Simulation summary

With DFT (r2SCAN), we obtain for NbMoN (space group P4/nmm) (biaxially strained by +2% in the (001) plane) (remark: without LO-TO splitting) a top optical phonon of 592 cm⁻¹. With PET-OMat-S+D3(BJ) (machine-learned potential), we obtain for InGaSSe (space group R3m) (remark: without LO-TO splitting) a top optical phonon of 289 cm⁻¹. With hybrid DFT (HSE06), we obtain for Zr4AuInN2 (space group P-6m2) (remark: without LO-TO splitting) a top optical phonon of 512 cm⁻¹. With DFT (r2SCAN), we obtain for MgYAu$_{2}$Cd$_{2}$ (space group P$\bar{3}$m1) (remark: without LO-TO splitting) a top optical phonon of 227 cm⁻¹. Calculations on Ni2In-type Co$_{2}$Ge with HSE12 (remark: without LO-TO splitting) yield a top optical phonon of 310 cm⁻¹. Calculations on InAl2As3 (space group Imm2) with DFT-PBEsol (remark: without LO-TO splitting) yield a top optical phonon of 351 cm⁻¹. Calculations on MnO$_{2}$ (space group Pnnm) (pressurized to 4.5 GPa) with DFT-PBEsol (remark: without LO-TO splitting) yield a top optical phonon of 764 cm⁻¹. Experimentally, MnO2 (lambda, delithiated spinel, Fd-3m) at ambient pressure has a highest zone-centre phonon of 640 cm⁻¹ (powder, ex situ Raman mapping). With DFT-PBEsol, we obtain for Pt$_{2}$CoNi (space group C2/m) (remark: without LO-TO splitting) a top optical phonon of 256 cm⁻¹. Calculations on CsKS (space group P4$_{2}$/mmc) (in the unit cell of CsRbS) with GAM (remark: without LO-TO splitting) yield a top optical phonon of 157 cm⁻¹. Calculations on ScSnTe (space group P4/nmm) (biaxially strained by +1% in the (001) plane) with DFT-PBEsol (remark: without LO-TO splitting) yield a top optical phonon of 197 cm⁻¹. With MACE-MPA-0 (machine-learned potential), we obtain for Sr$_{2}$Ru$_{4}$Ge$_{2}$AsP (space group Amm2) (+2% biaxial strain parallel to (100), zero out-of-plane strain) (remark: without LO-TO splitting) a top optical phonon of 338 cm⁻¹. Calculations on Al$_{5}$PSb$_{4}$ (space group R3m) with vdW-DF2 (remark: without LO-TO splitting) yield a top optical phonon of 385 cm⁻¹.